Q: What does HISS give for C₆H₄S₄ in P2₁/c, no. 14 (at 1.5 GPa)?
A: The calculated E_g (direct) is 2.408 eV and the hole effective mass m_h* harmonically averaged over directions is 1.670 mₑ.

Task: estimate the hybrid DFT (HSE06) result for Rb₂LaReN₄ in I-4, no. 82 (at 0.5 GPa).
Answer: calculated E_g (direct) 2.957 eV

Task: estimate the hybrid DFT (HSE06) result for Cu₂ZnO₄ in I4₁/a, no. 88.
Answer: calculated E_g (direct) 1.934 eV

Task: estimate the hybrid DFT (HSE06) result for CsTaAs₂O₈ in C2/m, no. 12 ((010)-plane biaxial strain: +1%, cell clamped out of plane).
Answer: calculated E_g (direct) 5.117 eV, energy difference ΔE with respect to the unstrained lattice 0.161 meV per atom and average in-plane stress (tensile positive) 0.464 GPa

Task: estimate the OFR2 result for Li₂HgSnS₂Te₂ in C2, no. 5 (sheared by +1.8% between the [010] and [001] axes).
Answer: calculated E_g (direct) 1.226 eV

Q: What does DFT (LDA) give for K₃SeO₄F in I4/mcm, no. 140 (sheared by +2.25% between the [100] and [001] axes)?
A: The calculated E_g (direct) is 4.091 eV.

Task: estimate the SCC-DFTB+LJ (tight binding) result for C₈H₄N₂ in P2₁/c, no. 14.
Answer: calculated E_g (direct) 4.081 eV

Q: What does GW (G0W0 from r2SCAN) give for PtSeO4 in Cmcm?
A: The calculated E_g (direct) is 1.290 eV.

Task: estimate the r2SCAN+D3(BJ) result for Kr in P6₃/mmc, no. 194 (at 8 GPa).
Answer: calculated E_g (direct) 8.699 eV
Experimentally, Kr (Fm-3m) at ambient pressure has a band gap of 11.59 eV.

Q: What does PBEsol+SOC give for Y₂S₂Te in P-3m1, no. 164?
A: The calculated E_g (direct) is 1.766 eV.

Q: What does hybrid DFT (HSE06) give for ZnCN₂ in R-3m, no. 166?
A: The calculated E_g (direct) is 4.749 eV and the median of the energy distribution of optical transitions is 8.524 eV.

Q: What does DFT-PBEsol give for RbPbBi in P6₃mc, no. 186 (+3% equibiaxial strain in (11-20)) (remark: doubtful: the gap is so narrow that the bands may be crossed or inverted)?
A: The calculated E_g (direct) is 0.381 eV.